At the GW (G0W0@PBE) level, fluoroperovskite CaCsF$_3$ shows a computed direct band gap of 10.45 eV.
At the HSE06@PBE level, trigonal Nb$_2$CdSr$_3$O$_9$ (P$\bar{3}$m1, #164) shows a computed direct band gap of 4.945 eV.
At the PBE+D3 level, monoclinic InSe (C2/m, #12) (uniaxial strain ∥ [010]: +2.25%) shows a computed direct band gap of 0.948 eV. As measured, unstrained InSe (hexagonal layered) has a smallest direct gap of 1.4 eV.
According to PBE0@PBE, monoclinic Nb$_2$O$_5$ (P2/m, #10) has a computed direct band gap of 4.930 eV. As measured, Nb2O5 (orthorhombic, Pbam) has a band gap of 3.5 eV.
At the HSE03 level, TiSiC2 (P63mc) shows a computed direct band gap of 1.508 eV.
According to r2SCANh, cubic NbTl$_3$Se$_4$ (I$\bar{4}$3m, #217) has a computed direct band gap of 2.644 eV.
At the GW (G0W0@PBE) level, rhombohedral KO$_3$Cl (R3m, #160) shows a computed direct band gap of 8.810 eV. In the lab, KO3Cl (P21/m) shows a band gap of 8.0 eV (reflection and photoemission yield spectra).
At the PBEsol level, rock-salt CdS (Fm-3m) (remark: doubtful: the gap is so narrow that the bands may be crossed or inverted) shows a computed direct band gap of 1.772 eV. Experimentally, CdS (greenockite, P63mc) has a band gap of 2.4 eV.
According to HSE06@PBE, rhombohedral MoS$_2$ (under 1.5 GPa) has a computed direct band gap of 2.472 eV.
At the HSE06@PBE level, Na2Zn2CSe (P4mm) (+3% uniaxial strain along [110], other dimensions held) shows a computed direct band gap of 1.203 eV.
According to PBE, monoclinic ZnCdMg$_2$Te$_4$ (Cm, #8) has a computed direct band gap of 1.339 eV.
At the HSE06@PBE level, trigonal AlB$_3$N$_2$P$_2$ (P3m1, #156) shows a computed direct band gap of 1.880 eV.
At the HSE06@PBE level, rhombohedral GaInO$_3$ (R32, #155) ((10$\bar{1}$0)-plane biaxial strain: +3%) shows a computed direct band gap of 2.918 eV. In the lab, unstrained GaInO3 (β-Ga2O3 type, C2/m) shows a band gap of 3.3 eV (approximate).
At the PBE0@PBE level, hexagonal ordered GaSe$_{0.5}$S$_{0.5}$ (P$\bar{6}$m2, #187) shows a computed direct band gap of 2.544 eV.
At the r²SCAN level, Ba2LaTaO6 (R-3) (at 4 GPa) shows a computed direct band gap of 4.340 eV.
According to PBE0, tetragonal TiGeO$_4$ (P$\bar{4}$2$_1$m, #113) ((001)-plane biaxial strain: -0.75%) has a computed direct band gap of 3.949 eV.